Simulation summary

## rock-salt ScS [Fm-3m]
GGA-PBEsol results
stiffness matrix element C44: 35.81 GPa
Poisson's ratio (Hill): 0.270
polycrystalline P-wave velocity: 7.135 km s⁻¹
polycrystalline transverse sound velocity: 4.003 km s⁻¹
elastic Debye temperature θ_D: 515.6 K

## rhombohedral Ni₄GeSi₃ [R3]
PET-OMAD-S (machine-learned potential) results
stiffness matrix element C44: 25.73 GPa
Poisson's ratio (Hill): 0.402
polycrystalline P-wave velocity: 5.536 km s⁻¹
polycrystalline transverse sound velocity: 2.240 km s⁻¹
elastic Debye temperature θ_D: 334.1 K

## trigonal HfSiC₂ [P3m1]
PET-OMat-S (machine-learned potential) results
stiffness matrix element C44: 33.17 GPa
Poisson's ratio (Hill): 0.347
polycrystalline P-wave velocity: 5.619 km s⁻¹
polycrystalline transverse sound velocity: 2.717 km s⁻¹
elastic Debye temperature θ_D: 383.4 K

## tetragonal Al₂GaSbAs₂ [I-4m2]
PET-OMAD-S (machine-learned potential) results
stiffness matrix element C44: 42.34 GPa
Poisson's ratio (Hill): 0.269
Vickers hardness H_V from an empirical formula: 4.878 GPa
polycrystalline P-wave velocity: 4.817 km s⁻¹
polycrystalline transverse sound velocity: 2.708 km s⁻¹
elastic Debye temperature θ_D: 307.5 K

## graphite (C) [P63/mmc], at 4 GPa
rev-vdW-DF2 results
stiffness matrix element C44: 10.23 GPa
Poisson's ratio (Hill): 0.218
experimental value: C (graphite, P63/mmc) at ambient pressure: C44 = 4.5 GPa, Poisson's ratio = 0.31 (polycrystal, 298 K, isotropic graphite, extrapolated to zero porosity)

## magnesite (MgCO3) [R-3c]
PET-OMAD-S (machine-learned potential) results
stiffness matrix element C44: 57.26 GPa
highest Γ-point phonon frequency of the simulation cell: 1434 1/cm
Poisson's ratio (Hill): 0.231
polycrystalline P-wave velocity: 8.291 km s⁻¹
polycrystalline transverse sound velocity: 4.907 km s⁻¹
elastic Debye temperature θ_D: 769.3 K
experimental value: C44 = 54.8 GPa (magnesite, 298 K), Poisson's ratio = 0.247 (magnesite), longitudinal speed of sound = 8.2 km/s (magnesite), transverse speed of sound = 4.751 km/s (calcite type, 298 K, Hill average from measured single-crystal stiffnesses, ultrasonic pulse), Debye temperature = 746.8 K (single crystal, 298 K, from elastic constants, Hill average from single-crystal elastic constants, ultrasonic pulse)

## bcc lithium metal
GGA-PBEsol results
stiffness matrix element C44: 10.71 GPa
Poisson's ratio (Hill): 0.360
experimental value: C44 = 9.6 GPa (single crystal), Poisson's ratio = 0.36 (bcc)

## rhombohedral NaNCO [R3m], at 5 GPa
GGA-PBEsol results
stiffness matrix element C44: -19.05 GPa

## LiGa2 [Fm-3m]
r²SCAN results
stiffness matrix element C44: 7.88 GPa
ħω_p (directional average): 9.518 eV
direction-averaged resistivity scaling figure of merit (ρ_0λ): 7.242 10⁻¹⁶ Ω m²
Poisson's ratio (Hill): 0.422
polycrystalline P-wave velocity: 3.264 km s⁻¹
polycrystalline transverse sound velocity: 1.198 km s⁻¹

## trigonal ZnCdS₂ [P3m1]
PET-OMAD-S (machine-learned potential) results
stiffness matrix element C44: 20.09 GPa
Poisson's ratio (Hill): 0.342
polycrystalline P-wave velocity: 4.598 km s⁻¹
polycrystalline transverse sound velocity: 2.253 km s⁻¹
elastic Debye temperature θ_D: 269.3 K

## tetragonal Cu₂CoAl [P4mm]
EAM (force field) results
remark: doubtful: it relaxed to a cell whose proportions differ from the given one's by over 8%
stiffness matrix element C44: 74.09 GPa
Poisson's ratio (Hill): 0.365

## trigonal MgCdS₂ [P3m1]
PET-OMAD-S (machine-learned potential) results
stiffness matrix element C44: 14.85 GPa
Poisson's ratio (Hill): 0.370
polycrystalline P-wave velocity: 4.734 km s⁻¹
polycrystalline transverse sound velocity: 2.148 km s⁻¹
elastic Debye temperature θ_D: 251.2 K

## chalcopyrite copper aluminum ditelluride
GGA-PBEsol results
stiffness matrix element C44: 34.13 GPa
highest Γ-point phonon frequency of the simulation cell: 315.4 1/cm
Poisson's ratio (Hill): 0.308
polycrystalline P-wave velocity: 4.142 km s⁻¹
polycrystalline transverse sound velocity: 2.180 km s⁻¹
elastic Debye temperature θ_D: 242.2 K
experimental value: Debye temperature = 303 K (chalcopyrite)

## TlSbTe2 [R-3m]
GGA-PBEsol results
stiffness matrix element C44: 34.62 GPa
Poisson's ratio (Hill): 0.249
polycrystalline P-wave velocity: 2.978 km s⁻¹
polycrystalline transverse sound velocity: 1.721 km s⁻¹
elastic Debye temperature θ_D: 178.5 K

## rhombohedral PtPbSeTe [R3m]
PET-OMAD-S (machine-learned potential) results
stiffness matrix element C44: 17.92 GPa
Poisson's ratio (Hill): 0.396
polycrystalline P-wave velocity: 2.782 km s⁻¹
polycrystalline transverse sound velocity: 1.154 km s⁻¹
elastic Debye temperature θ_D: 134.4 K

## β-brass (ZnCu) [Pm-3m]
GGA-PBEsol results
stiffness matrix element C44: 98.91 GPa
ħω_p (directional average): 9.752 eV
direction-averaged resistivity scaling figure of merit (ρ_0λ): 7.030 10⁻¹⁶ Ω m²
Poisson's ratio (Hill): 0.374
experimental value: C44 = 82.4 GPa (298 K, adiabatic), Poisson's ratio = 0.356 (298 K, adiabatic, Hill average of single-crystal elastic constants, ultrasonic)

## CsCl-type MoTa, lattice fixed to that of WMo
GGA-PBE results
stiffness matrix element C44: 82.10 GPa
Poisson's ratio (Hill): 0.344
polycrystalline P-wave velocity: 5.359 km s⁻¹
polycrystalline transverse sound velocity: 2.613 km s⁻¹
elastic Debye temperature θ_D: 347.8 K

## Heusler HfNi2Al [Fm-3m]
GGA-PBEsol results
stiffness matrix element C44: 56.88 GPa
Poisson's ratio (Hill): 0.363
polycrystalline P-wave velocity: 4.989 km s⁻¹
polycrystalline transverse sound velocity: 2.316 km s⁻¹
elastic Debye temperature θ_D: 325.2 K
experimental value: Debye temperature = 287 K (calorimetric, low-temperature specific heat)

## rhombohedral AlBNAs [R3m]
PET-OMAD-S (machine-learned potential) results
stiffness matrix element C44: 63.76 GPa
Poisson's ratio (Hill): 0.250
polycrystalline P-wave velocity: 7.882 km s⁻¹
polycrystalline transverse sound velocity: 4.550 km s⁻¹
elastic Debye temperature θ_D: 650.5 K

## TiPdGe [F-43m]
GGA-PBEsol results
stiffness matrix element C44: 76.91 GPa
Poisson's ratio (Hill): 0.337
polycrystalline P-wave velocity: 5.484 km s⁻¹
polycrystalline transverse sound velocity: 2.719 km s⁻¹
elastic Debye temperature θ_D: 353.5 K

## AuPd2In [P-3m1]
PET-MAD-S 1.6 (machine-learned potential) results
stiffness matrix element C44: 56.18 GPa
Poisson's ratio (Hill): 0.372
polycrystalline P-wave velocity: 3.650 km s⁻¹
polycrystalline transverse sound velocity: 1.649 km s⁻¹
elastic Debye temperature θ_D: 214.2 K

## rock-salt SrS [Fm-3m]
LDA results
stiffness matrix element C44: 26.67 GPa
Poisson's ratio (Hill): 0.239
polycrystalline P-wave velocity: 5.295 km s⁻¹
polycrystalline transverse sound velocity: 3.102 km s⁻¹
elastic Debye temperature θ_D: 346.2 K

## YAlGe [I41md]
GGA-PBEsol results
stiffness matrix element C44: 56.49 GPa
Poisson's ratio (Hill): 0.253
polycrystalline P-wave velocity: 5.487 km s⁻¹
polycrystalline transverse sound velocity: 3.154 km s⁻¹
elastic Debye temperature θ_D: 381.8 K

## tungsten
GGA-PBE results
stiffness matrix element C44: 144.2 GPa
Poisson's ratio (Hill): 0.290
polycrystalline P-wave velocity: 5.167 km s⁻¹
polycrystalline transverse sound velocity: 2.807 km s⁻¹
elastic Debye temperature θ_D: 369.0 K
experimental value: C44 = 151.4 GPa (bcc, single crystal, 298 K), Poisson's ratio = 0.28 (polycrystal, 295 K), longitudinal speed of sound = 5221 m/s (293 K, annealed), transverse speed of sound = 2870 m/s, or 2.87 km/s (bcc), Debye temperature = 310 K (bcc, mean value)

## trigonal Hg₂STe [P3m1]
GGA-PBEsol results
stiffness matrix element C44: 10.78 GPa
Poisson's ratio (Hill): 0.378
polycrystalline P-wave velocity: 2.879 km s⁻¹
polycrystalline transverse sound velocity: 1.276 km s⁻¹
elastic Debye temperature θ_D: 138.0 K

## rhombohedral BAlSb₂ [R3m]
PET-OMAD-S (machine-learned potential) results
stiffness matrix element C44: 33.25 GPa
Poisson's ratio (Hill): 0.265
Vickers hardness H_V from an empirical formula: 5.485 GPa
polycrystalline P-wave velocity: 4.746 km s⁻¹
polycrystalline transverse sound velocity: 2.683 km s⁻¹
elastic Debye temperature θ_D: 311.8 K

## CaGaSnH [P3m1]
PET-OMAD-S (machine-learned potential) results
stiffness matrix element C44: 27.38 GPa
highest Γ-point phonon frequency of the simulation cell: 1253 1/cm
Poisson's ratio (Hill): 0.264
polycrystalline P-wave velocity: 4.016 km s⁻¹
polycrystalline transverse sound velocity: 2.274 km s⁻¹
elastic Debye temperature θ_D: 279.9 K

## tetragonal Ag₂SrGe₂ [I4/mmm]
PET-OMAD-S (machine-learned potential) results
stiffness matrix element C44: 40.69 GPa
Poisson's ratio (Hill): 0.289
polycrystalline P-wave velocity: 3.948 km s⁻¹
polycrystalline transverse sound velocity: 2.149 km s⁻¹
elastic Debye temperature θ_D: 259.4 K

## cubic AlAg₂Mg [Fm-3m]
GGA-PBEsol results
stiffness matrix element C44: 65.16 GPa
Poisson's ratio (Hill): 0.333

## ZrS [P4/nmm]
CHGNet 0.3.0 (machine-learned potential) results
stiffness matrix element C44: 14.17 GPa
Poisson's ratio (Hill): 0.340
polycrystalline P-wave velocity: 4.034 km s⁻¹
polycrystalline transverse sound velocity: 1.988 km s⁻¹
elastic Debye temperature θ_D: 251.0 K

## silver
GGA-PBEsol results
stiffness matrix element C44: 53.25 GPa
Poisson's ratio (Hill): 0.366
polycrystalline P-wave velocity: 3.916 km s⁻¹
polycrystalline transverse sound velocity: 1.800 km s⁻¹
elastic Debye temperature θ_D: 236.5 K
experimental value: C44 = 43.7 GPa (single crystal), Poisson's ratio = 0.38 (298 K), longitudinal speed of sound = 3.6 km/s (isotropic), transverse speed of sound = 1.61 km/s (isotropic), Debye temperature = 212 K

## trigonal Ga₂PSb [P3m1]
PET-OMAD-S (machine-learned potential) results
stiffness matrix element C44: 25.43 GPa
Poisson's ratio (Hill): 0.281
Vickers hardness H_V from an empirical formula: 4.693 GPa
polycrystalline P-wave velocity: 4.503 km s⁻¹
polycrystalline transverse sound velocity: 2.483 km s⁻¹
elastic Debye temperature θ_D: 285.4 K